First-principles data

[r²SCAN+U] Ba₂NiTcO₆ (R3̄m, rhombohedral): ΔE_f = -2.29 eV atom⁻¹
[DFT-PBE] sodium hexachlorotitanate(III) (Na₃TiCl₆) (P2₁/c, monoclinic): net magnetic moment μ = 0.10 Bohr magnetons per atom
[r²SCAN+rVV10] P₈Cl (C2/m, monoclinic): ΔE_f = -0.11 eV atom⁻¹
[DFT (r2SCAN)] LiBeN (I4/mcm, tetragonal): computed smallest direct band-gap energy E_g,dir = 2.64 eV
[DFT (r2SCAN)] Co₃CuBe₂Si₂ (P4̄m2, tetragonal): ΔE_f = -0.34 eV atom⁻¹
[r²SCAN+U] vanadium ferrite (Fe₂VO₄) (Cmmm, orthorhombic): cell volume per atom = 11.4 Å³ per atom
[r²SCANh] Sm₃CuSiS₇ (P6₃, hexagonal) (remark: 4f levels left out): computed bandgap = 2.52 eV
[r²SCAN+U] CsLaCe2Br10 (I4/mmm) (remark: the magnetic order is undecided): net magnetic moment μ = 0.14 Bohr magnetons per atom
[r²SCAN+rVV10] Rb₂Pt₃O₈ (C2/m, monoclinic) (remark: the magnetic order is undecided): maximum local moment m_max = 0.22 μB, saturation magnetization = 0.00 T, magnitude of the spin polarisation of the Fermi-level density of states = 0.0 %, energy by which FM order is favored over the best competing order = -1 meV per magnetic atom
[PBE+U] KCoO₂ (I4̄2d, tetragonal): cell volume per atom = 16.2 Å³ per atom; vs measured: KCoO2 (P4/nmm): volume = 14.36 Å³/atom (diffraction)
[r²SCAN+U] SrYMnFeO₆ (Pc, monoclinic): cell volume per atom = 11.2 Å³ per atom
[DFT (r2SCAN)] CaSc2ON2 (I4/mmm): computed bandgap = 0.86 eV
[DFT (r2SCAN)] EuBO3 (Pnma): theoretical density = 6.20 g cm⁻³, formation energy ΔE_cp relative to the most competing phases = 40 meV per atom, cohesive energy per atom = 6.36 eV atom⁻¹
[r²SCAN+rVV10] TlMg₄AsSe₄ (R3m, rhombohedral): ΔE_f = -1.10 eV atom⁻¹
[DFT (r2SCAN)] ordered Hf₀.₅Zr₀.₅IrSn (P6̄, hexagonal): net magnetic moment μ = 0.00 Bohr magnetons per atom
[DFT (r2SCAN)] Sc7Cl10 (Cm): ΔE_f = -1.97 eV atom⁻¹
[r²SCAN+rVV10] RuTcI6 (R3): net magnetic moment μ = 0.00 Bohr magnetons per atom
[DFT-PBE] ScVCo₄Be₂ (R3̄m, rhombohedral): net magnetic moment μ = 0.00 Bohr magnetons per atom
[r²SCAN+U+rVV10] K₂MnTiCl₆ (Pmc2₁, orthorhombic): ΔE_f = -1.96 eV atom⁻¹
[DFT (r2SCAN)] CsCoCrSe₂ (I4̄m2, tetragonal): theoretical density = 5.35 g cm⁻³, formation energy ΔE_cp relative to the most competing phases = 127 meV per atom, cohesive energy per atom = 3.53 eV atom⁻¹, N(E_F) = 0.40 per eV per atom
[DFT (r2SCAN)] MgSiF6 (I4/m): theoretical density = 2.90 g cm⁻³, formation energy ΔE_cp relative to the most competing phases = 6 meV per atom, cohesive energy per atom = 5.06 eV atom⁻¹
[r²SCAN, harmonic] SrPtSi (P2₁3, cubic): lowest Γ-point optical phonon frequency (r2SCAN, negative if imaginary) = 62 cm⁻¹, maximum Γ-point phonon frequency ω_max (r²SCAN, no non-analytic term correction) = 389 cm⁻¹, softest cell-doubling zone-boundary phonon in r2SCAN (imaginary frequencies given as negative) = 49 cm⁻¹, largest imaginary phonon frequency (r2SCAN, given as negative, 0 if none) = 0 cm⁻¹, maximum phonon frequency (r2SCAN) = 394 cm⁻¹, average phonon frequency (r2SCAN) = 174 cm⁻¹
[DD-RSH-CAM with spin-orbit coupling] NaLu₂AuO₄ (R3̄m, rhombohedral): computed bandgap = 4.33 eV
[HSE06+D3] Bi₂HgO₂Se₂ (C2/m, monoclinic): ΔE_f = -0.76 eV atom⁻¹